According to r²SCAN, neutral copper on the selenium site in copper selenide (Cu<sub>3</sub>Se<sub>2</sub>) (Cm) (copper-rich, 30 atoms/cell) (remark: doubtful: it includes the strain energy of another functional's geometry) has a formation energy of 1.55 eV.
At the r²SCAN level, an indium-for-palladium substitution in strontium palladium arsenide (SrPd<sub>2</sub>As<sub>2</sub>) (P4/mmm) (doped with 12.5% indium) shows a lattice constant a of 4.234 Å, a lattice constant c of 5.905 Å, a mean distance from the doped site to its 4 nearest neighbours of 2.743 Å and a change in volume per atom of 4.480 %.
At the PBE+D3(BJ) level, the (001) face of cubic strontium disilicide (8.2 Å thick film) (remark: doubtful: it includes the strain energy of another functional's geometry) shows a surface energy of 1.15 J/m2.
According to GGA-PBE, Ga substituting for Sn (site 1 of 2) in HfSn2GeO8 (Cmm2) (1 in 4) has a calculated widest gap near the Fermi level of 1.862 eV and a calculated gap between filled and empty levels of 0.000 eV.
At the GGA-PBEsol level, the (11-20) face of ordered In<sub>0.4</sub>Al<sub>0.6</sub>P<sub>0.8</sub>As<sub>0.2</sub> (R3m) (8.0 Å thick film) shows an electron affinity of 4.22 eV.
According to r²SCAN, Na2PdC2 (P-3m1) (under -1.2% of biaxial strain in the (0001) plane (on the ordered crystal's own axes)) has a calculated widest gap near the Fermi level of 0.953 eV and a calculated gap between filled and empty levels of 0.953 eV. When unstrained Na2PdC2 (P-3m1) is measured, the smallest direct gap is 2.09 eV (powder, diffuse reflectance).
According to MACE-MPA-0 (machine-learned potential), TiO (P-62m) has a formation energy of -2.52 eV/atom. When TiO (phase not stated) is measured, the formation enthalpy is -520 kJ/mol (298 K).
At the MACE-MPA-0+D3(BJ) (machine-learned potential) level, a neutral vacant oxygen site (next to 1 Si and 2 Sn) in ordered Sn<sub>0.5</sub>Ge<sub>0.25</sub>Si<sub>0.25</sub>O<sub>2</sub> (Cmmm) (vs. pure elements, 24 atoms/cell) shows a formation energy of 4.18 eV.
According to GGA-PBE, the (11-20) face of PtHg<sub>2</sub>GaPb<sub>2</sub> intermetallic (R-3m) (7.1 Å thick film) (remark: doubtful) has a density of states within about 0.2 eV of the Fermi level of 0.392 states/eV per atom.
According to GGA-PBE, the (100) surface of TiMo (Cmmm) (9.5 Å film) has a surface energy of 2.43 J/m2.
At the PW91 level, CoIr<sub>2</sub> intermetallic (P-3m1) (remark: doubtful) shows a magnetic moment of 0.51 μB/atom.
At the revTPSS level, the (100) surface of Ga2AlAsSb2 (Imm2) (8.6 Å film) shows an electron affinity of 4.14 eV.
At the GGA-PBEsol level, a neutral vacant magnesium site in ordered Mg<sub>0.5</sub>Zn<sub>0.5</sub>O (P3m1) (cell size N<sub>atoms</sub> = 36) shows a mean outward shift of the defect site's first shell of neighbours of 0.225 Å and a largest shift of a host atom of 0.331 Å.
At the PW91 level, the (001) face of InBi (indium bismuthide) (P4/nmm) (14.6 Å thick film) (remark: doubtful) shows a density of states within about 0.2 eV of the Fermi level of 0.330 states/eV per atom.
According to r²SCAN, a neutral vacant barium site in barium sodium osmium oxide (Ba<sub>2</sub>NaOsO<sub>6</sub>) (Fm-3m) (cell size N<sub>atoms</sub> = 30) (remark: doubtful) has a density of states within about 0.4 eV of the Fermi level of 0.192 states/eV per atom and a spin polarisation near the Fermi level of 27.39 %.
According to r²SCAN, the (110) face of Rb<sub>2</sub>SiF<sub>6</sub> (rubidium hexafluorosilicate) (Fm-3m) (6.1 Å thick film) has a calculated smallest direct gap of 7.664 eV.
At the r²SCAN level, a tellurium-for-phosphorus substitution in barium platinum phosphide (BaPtP) (P2<sub>1</sub>3) (doped with 12.5% tellurium) shows a lattice constant a of 6.647 Å, a mean distance from the doped site to its 3 nearest neighbours of 2.735 Å and a change in volume per atom of 3.677 %.
At the BLYP level, the (001) face of ReSTe (F-43m) (15.3 Å thick film) shows a work function of 4.42 eV.
According to revPBE, an atomically thin sheet of VWS2Se2 (remark: doubtful) has a density of states within about 0.4 eV of the Fermi level of 0.506 states/eV per atom.
According to r2SCAN+D3(BJ), a sheet of As2Se3 (C2/m) (2 layers) has an electron affinity of 4.40 eV.
According to GGA-PBE, a nitrogen-for-oxygen substitution in geikielite (magnesium titanate) (doped with 16.7% nitrogen) has a net spin moment of the cell of 1 μB and a largest spin moment on one atom of 0.872 μB.
According to PET-MAD-S 1.6 (machine-learned potential), lead tin telluride (PbSn<sub>4</sub>Te<sub>5</sub>) (I4/mmm) has a volume of 33.1 Å³/atom.
At the HSE06@PBE level, the (110) face of potassium sodium selenide (KNaSe) (F-43m) (7.7 Å thick film) shows a calculated smallest direct gap of 2.695 eV.
At the HSE level, the (010) face of Sb<sub>2</sub>SeTe<sub>2</sub> (Pm) (10.5 Å thick film) shows a calculated smallest direct gap of 0.579 eV. When bulk Sb2SeTe2 (alloy, R-3m) is measured, the band gap is 0.42 eV (98 K, FTIR).
According to MACE-MPA-0 (machine-learned potential), GeAs3 (Im-3m) has a bulk modulus of 78 GPa.
At the GGA-PBE level, the (001) face of rock-salt zirconium carbide (9.4 Å thick film) shows a mean distance to the nearest neighbour of 2.303 Å, a distance between the film's outermost nuclei of 7.041 Å and a shortest distance between two atoms of 2.255 Å.
According to r²SCAN, neutral interstitial boron in rock-salt zirconium nitride (Fm-3m) (cell size N<sub>atoms</sub> = 32) has a largest shift of a host atom of 1.481 Å.
At the GGA-PBEsol level, a silicon-for-nitrogen substitution (next to 1 B) in Ca<sub>3</sub>BN<sub>3</sub> (P4/mmm) (1 out of 12) shows a substitution energy of 4.70 eV.
According to PBE+D3(BJ), a nanosheet of beta-gallium(II) sulfide (P6<sub>3</sub>/mmc) (4-layer) has a cleavage energy of 0.29 J/m2.
At the PET-OMat-S (machine-learned potential) level, zinc-blende GaP (F-43m) shows a volume of 20.9 Å³/atom. Experimentally, it has a volume of 20.24 Å³/atom (diffraction).
At the PET-OMat-S (machine-learned potential) level, the (010) face of ordered W<sub>0.5</sub>Mo<sub>0.5</sub>Si<sub>2</sub> (Pmmn) (7.9 Å thick film) shows a surface energy of 2.19 J/m2.
According to GGA-PBEsol, Bi substituting for Se (site 1 of 2) in Pb4SSe3 (R-3m) (1 in 12) has a substitution energy of 2.09 eV.